DFT results

## bcc molybdenum
GGA-PBEsol results
bulk resistivity at room temperature: 5.3 μΩ·cm
experiment: resistivity = 5.2 μΩ cm (293 K)

## ZrTi₂HfN₄ (P4mm, tetragonal), in the unit cell of ZrTi₂NbN₄
GGA-PBEsol results
bulk resistivity at room temperature: 20.4 μΩ·cm

## CsCl-type YAu
GGA-PBEsol results
remark: doubtful
bulk resistivity at room temperature: 29.3 μΩ·cm

## CaCu5-type YCu₅ (P6/mmm, hexagonal)
GGA-PBEsol results
bulk resistivity at room temperature: 10.0 μΩ·cm

## rock-salt tantalum carbide (Fm-3m, cubic), ε_biax = +1.6% in the (001) plane, all other strains zero
r²SCAN results
bulk resistivity at room temperature: 26.1 μΩ·cm
experiment: unstrained TaC (NaCl type, Fm-3m): resistivity = 30 μΩ cm

## body-centered cubic vanadium, under an applied pressure of 8 GPa
r²SCAN results
remark: doubtful
bulk resistivity at room temperature: 25.8 μΩ·cm
experiment: V (Im-3m) at ambient pressure: resistivity = 20.4 μΩ cm (300 K)

## perovskite-type LuRh₃B
GGA-PBEsol results
bulk resistivity at room temperature: 21.6 μΩ·cm

## AuCu3-type YIn₃ (Pm-3m, cubic)
GGA-PBEsol results
bulk resistivity at room temperature: 12.7 μΩ·cm
experiment: resistivity = 8 μΩ cm (single crystal, 295 K, four-wire resistance)

## rock-salt scandium arsenide (Fm-3m, cubic), ε_biax = +2% in the (001) plane, all other strains zero
r²SCAN results
bulk resistivity at room temperature: 22.0 μΩ·cm
experiment: unstrained ScAs (Fm-3m): resistivity = 219 μΩ cm (powder, 300 K, four-lead)

## Nb₂Mo (P-3m1, trigonal)
r²SCAN results
bulk resistivity at room temperature: 9.0 μΩ·cm

## Ta₃HfC₄ (I4/mmm, tetragonal)
GGA-PBEsol results
bulk resistivity at room temperature: 17.0 μΩ·cm

## TaW₂N₃ (P-6m2, hexagonal)
r²SCAN results
remark: doubtful
bulk resistivity at room temperature: 62.3 μΩ·cm